Calculated properties

We ran DFT (r2SCAN) on intermetallic KYPt2Bi2 (space group Pmm2) and found that its calculated energy gap is 0.00 eV.
When the scandium oxide Sc2O3 (space group R-3c) is calculated with rigid-ion Morse (force field), the lowest ω_opt(Γ) (< 0 if imaginary) is 257.9 cm^-1.
When Li8GeO6 (space group R-3) is calculated with SevenNet-0+D3(BJ) (machine-learned potential), the mean atomic volume is 7.9 Å^3/atom. When Li8GeO6 (P63cm) is measured, the volume is 9.37 Å³/atom (diffraction).
We ran PET-OMat-S (machine-learned potential) on the lanthanum nickel oxide La2NiO4 (space group Fmmm) (biaxially strained by +2.4% in the (110) plane) and found that its E(ε) − E(0) is 10.79 meV atom⁻¹ and its average in-plane stress (tensile positive) is 5.082 GPa.
When tetragonal WSi2 is calculated with MACE-MPA-0 (machine-learned potential), the mean atomic volume is 13.5 Å^3/atom. As measured, it has a volume of 13.48 Å³/atom (diffraction).
We ran DFT (PBEsol) on TiSi3O8 (space group C2) (remark: doubtful) and found that its orientationally averaged effective hole mass (harmonic average) is 2.773 m_e.
When the lanthanum lead hafnium oxide La2PbHfO6 (space group R-3) (pressurized to 3 GPa) is calculated with PBE0, the calculated min. direct gap is 4.202 eV.
When FeCoB2 (space group P21/m) (+3.6% shear strain between [100] and [010]) is calculated with DFT (PBEsol), the average DOS within approximately ±0.2 eV of the Fermi level is 0.662 states/eV per atom, the spin polarization near the Fermi level is -66.83 %, the maximum site-projected spin moment is 0.976 Bohr magnetons, the E(ε) − E(0) is 6.035 meV atom⁻¹ and the τ is 7.116 GPa.
We ran DFT (PBEsol) on GaAlInB5N8 (space group Pm) (biaxially strained by -0.75% in the (001) plane) and found that its mean atomic volume is 8.2 Å^3/atom.
We ran PBE+rVV10L on intermetallic TiW5 (space group Cmmm) and found that its average DOS within approximately ±0.2 eV of the Fermi level is 0.489 states/eV per atom.
When the zirconium tungsten titanium silicide Zr2WTiSi4 (space group Pm) (-2.4% axial strain along [100] at fixed cross-section) is calculated with DFT (r2SCAN), the average distance from each atom to its closest neighbor is 2.501 Å, the shortest center-to-vertex distance in the Si coordination polyhedron is 2.382 Å and the longest Si bond length in the first coordination shell is 2.801 Å.
When the tantalum vanadium selenide TaVSe5 (space group Pm) is calculated with DFT (PBE), the calculated energy gap is 0.00 eV.
We ran DFT (r2SCAN) on CoCO3 (space group R-3c) and found that its total magnetic moment per atom is 0.00 μ_B/atom.
When the magnesium aluminum hafnium oxide MgAl2HfO6 (space group Pmma) (Pmma ordering, 67% unlike pairs) is calculated with DFT (PBE), the mean atomic volume is 9.7 Å^3/atom.
When SnSiC2 (space group R3m) (biaxially strained by +0.8% in the (0001) plane) is calculated with DFT (PBEsol), the mean atomic volume is 13.2 Å^3/atom.
We ran PBE+D3 on anti-CdCl2-type Cs2O and found that its mean atomic volume is 35.3 Å^3/atom. When it is measured, the volume is 33.10 Å³/atom (diffraction).
When Hg2MgSeTe2 (space group I-4m2) is calculated with DFT (PBE), the formation energy from the elements is -0.39 eV/atom.
When GePbCSn (space group Pmm2) is calculated with SevenNet-0 (machine-learned potential) (remark: doubtful: it relaxed to a cell whose proportions differ from the given one's by over 8%), the formation energy from the elements is 0.77 eV/atom.
When SnGe3Si2N8 (space group Pm) (+1.6% axial strain along [010] at fixed cross-section) is calculated with DFT (PBEsol), the average distance from each atom to its closest neighbor is 1.806 Å, the shortest center-to-vertex distance in the N coordination polyhedron is 1.710 Å and the longest N bond length in the first coordination shell is 2.013 Å.
We ran DFT (PBEsol) on the scandium indium oxide ScInO3 (space group Cc) (lattice parameters set to ScBiO3 values) (remark: doubtful) and found that its orientationally averaged effective hole mass (harmonic average) is 1.620 m_e.
We ran DFT (r2SCAN) on InGa3Sb2As2 (space group Amm2) (remark: doubtful: it includes the strain energy of another functional's geometry) and found that its formation energy from the elements is -0.28 eV/atom.
When Ruddlesden-Popper Sr2SnO4 (space group I4/mmm) (biaxially strained by +1.2% in the (100) plane) is calculated with HSE06@PBE, the calculated energy gap is 4.36 eV. Experiment gives unstrained Sr2SnO4 (Cmce) an optical gap of 4.6 eV (roughly, at an unstated temperature, by optical absorption).
When orthorhombic tridymite (SiO2) (space group C2221) (+1% biaxial strain in the (100) plane) is calculated with DFT (PBE), the mean atomic volume is 16.1 Å^3/atom. In experiments on unstrained SiO2 (C2221), the volume is 15.08 Å³/atom (diffraction).
When ZrSiO4 (space group Cmmm) is calculated with DFT (PBEsol), the formation energy from the elements is -2.95 eV/atom. When ZrSiO4 (tetragonal, I41/amd) is measured, the formation enthalpy is -1990 kJ/mol.